Simulation summary

crystal	space group	method	result	experiment
cesium hexafluorohafnate	P-3m1	HSE06 hybrid DFT	calculated least direct gap 9.37 eV; density 5.02 g/cm³; energy above competing phases -44 meV/atom	-
Al1 Li2 Nb1 O5	P4/nmm	HSE06 hybrid DFT	calculated least direct gap 5.60 eV	-
Li1 N2 Ta1	I41/amd	HSE06 hybrid DFT	calculated least direct gap 1.09 eV	-
Mn1 Ni1 S2	Pmma	r2SCAN meta-GGA	calculated least direct gap 0.79 eV	-
F1 Mn1 O1	P41212	HSE06 hybrid DFT	calculated least direct gap 2.62 eV; density 4.69 g/cm³	-
CsFe2P5O16	Pc	r²SCAN+U	calculated least direct gap 2.99 eV	-
magnesium hexafluorosilicate	P312	HSE06 hybrid DFT	calculated least direct gap 10.54 eV	-
Ag2 Hf1 Rb2 S4	C222	HSE06 hybrid DFT	calculated least direct gap 3.42 eV	-
tetragonal Ruddlesden-Popper Sr3Hf2O7	I4/mmm	r²SCAN0	calculated least direct gap 6.65 eV; density 6.97 g/cm³; energy above competing phases 28 meV/atom	-
zinc metavanadate	C2221	r²SCAN+U	calculated least direct gap 3.23 eV	ZnV2O6 (C2/m): smallest direct gap = 2.6 eV (powder, diffuse reflectance)
Cs3 P7	Cm	HSE06 hybrid DFT	calculated least direct gap 3.01 eV	-
Cl2 Cu2 Hf1 S2	P-3m1	HSE06 hybrid DFT	calculated least direct gap 1.22 eV	-